Benchmark for ZrGeTe4 (Cmc21)

Volume
- calculated, GGA-PBEsol: 28.65 Å³/atom
- calculated, PET-MAD-S 1.6+D3(BJ) (machine-learned potential): 29.54 Å³/atom
- calculated, SCAN: 30.66 Å³/atom
- calculated, vdW-DF-cx: 28.68 Å³/atom
- calculated, revPBE+D3: 27.28 Å³/atom
- calculated, DFT-LDA: 27.71 Å³/atom
- calculated, GGA-PBE: 32.18 Å³/atom
- calculated, PET-OMat-S+D3(BJ) (machine-learned potential): 28.23 Å³/atom
- calculated, HSEsol: 29.19 Å³/atom
- calculated, r²SCAN: 31.44 Å³/atom
- calculated, PBE0: 31.58 Å³/atom
- calculated, HSE: 30.91 Å³/atom
- calculated, LAK: 33.58 Å³/atom
- calculated, OFR2: 29.51 Å³/atom
- expt.: 29.04 Å³/atom (150 K, diffraction)

Band gap
- calculated, HSE06+D3: 0.56 eV
- calculated, revPBE+D3: 0.08 eV
- calculated, mBJ, on the r2SCAN+rVV10 structure: 0.53 eV
- calculated, PBE0@PBE: 1.28 eV
- calculated, DFT-LDA: 0.17 eV
- calculated, BEEF-vdW: 0.39 eV
- calculated, PBEsol-1/2, on the r2SCAN+rVV10 structure: 0.44 eV
- calculated, OFR2: 0.39 eV
- calculated, LAK, on the r2SCAN+rVV10 structure: 0.52 eV
- calculated, r2SCAN, corrected for spin-orbit coupling: 0.49 eV
- calculated, GGA-PBE: 0.41 eV
- calculated, QSGW, on the r2SCAN+rVV10 structure: 0.89 eV
- calculated, GW (G₀W₀@r2SCAN): 0.78 eV
- calculated, G₀W₀@r2SCAN: 0.66 eV
- expt.: 0.5 eV (photoresponse onset)

Highest zone-center phonon (calculated without LO-TO splitting)
- calculated, r2SCAN+rVV10: 239 cm⁻¹
- expt.: 240.8 cm⁻¹ (Raman)